compound; space group; system; theory; remark; result; observed
tantalum pentoxide (Ta2O5); Pmm2; +3.6% (001) biaxial strain, out-of-plane dimension fixed; PBE0@PBE; -; theoretical E_gap 4.29 eV; unstrained Ta2O5 (phase not stated): band gap 4.0 eV
Sr2BiNbS6; P4/mmm; -; PBE; -; "D_calc 4.269 g/cm3; average nearest-neighbor distance 2.694 angstrom; unit-cell edge length a 5.082 angstrom; c-axis length 10.09 angstrom; mean first-shell distance at the S site 2.505 angstrom"; -
LaCo2As2; I4/mmm; -; PBEsol; doubtful: it includes the strain energy of another functional's geometry; formation energy per atom -0.78 eV atom⁻¹; -
GeSi2O6; C222; -1% (100) biaxial strain; PBEsol; doubtful; harmonic mean of the directional hole effective masses 2.735 m₀; -
Sc2InGaSe6; R3; -; SevenNet-l3i5 (machine-learned potential); -; "G_H 12.68 GPa; modulus of elasticity (Hill average) 34.00 GPa; C11 76.81 GPa; C12 40.87 GPa; C13 20.84 GPa; C33 35.86 GPa"; -
LiAl5S8; F-43m; -; PBE0; -; theoretical E_gap 3.90 eV; -
nickel chloride (NiCl2); -; 2D sheet, biaxial in-plane strain ε = +2.4%; r2SCAN; -; magnetization M 0.67 μ_B/atom; -
SnSi6Ge7; R3m; +2% uniaxial strain along [0001]; GFN1-xTB (tight binding); -; volume per atom 24.0 A^3/atom; -
YSc2N3; P-3m1; -4.5% (0001) biaxial strain; MACE-MPA-0 (machine-learned potential); -; "strain energy E_s 72.99 meV/atom; ⟨σ_∥⟩ (tension positive) -22.12 GPa"; -
TiVO4; Cm; +1.2% (010) biaxial strain; PBE; -; theoretical E_gap 0.15 eV; -
K2AgCoF6; Fm-3m; -0.5% (001) biaxial strain; PBEsol; doubtful: the cells may differ in a second way, such as a distortion that only some of them made, so their differences needn't come from the stated change; magnetization M 0.33 μ_B/atom; -
Al2ScInN4; I-4m2; -; PBEsol; -; lowest zone-centre optic mode frequency (negative when imaginary) -75.66 cm-1; -
rock-salt TiN; Fm-3m; -; vdW-DF-cx; without LO-TO splitting; highest optical phonon frequency at Γ 545 cm-1; -
PtIn2; Fm-3m; +1% biaxial strain in the (001) plane; PBEsol; -; lowest zone-centre optic mode frequency (negative when imaginary) 132.9 cm-1; -
PdNiSi2; Pmc21; uniaxially strained by +1% along [001]; MACE-MPA-0 (machine-learned potential); -; "strain energy E_s 0.643 meV/atom; longitudinal stress in uniaxial tension (+) or compression (−) 1.535 GPa"; -
defect chalcopyrite ZnGa2S4; I-4; -; PBEsol; -; harmonic mean of the directional hole effective masses 0.435 m₀; -
TiCuNiAl; P4mm; -; PET-OMat-S (machine-learned potential); -; volume per atom 13.3 A^3/atom; -
γ-tellurium dioxide; P212121; -1% (100) biaxial strain; PBE; -; theoretical minimum direct band gap 3.106 eV; unstrained TeO2 (alpha-TeO2 (paratellurite), P41212): smallest direct gap 3.79 eV (powder, diffuse reflectance spectroscopy)
LiAsO2; P3m1; -; HSE06@PBE; -; theoretical minimum direct band gap 3.107 eV; -
titanium arsenide (TiAs); P63/mmc; +1% (0001) biaxial strain; PBE; -; volume per atom 17.6 A^3/atom; -
Ba2ZrSnO6; P4/mmm; -; WC; -; volume per atom 14.5 A^3/atom; -
La3Pd3As4; I-43d; -; r2SCAN; -; density of states N(E) averaged over approximately E_F ± 0.4 eV 0.755 states/eV per atom; -
berlinite (AlPO4); P3121; at 5 GPa; r2SCAN; -; effective mass of electrons 0.47 m₀; -
HgZnSeTe; R3m; -2% (10-10) biaxial strain; SevenNet-l3i5 (machine-learned potential); -; volume per atom 29.7 A^3/atom; -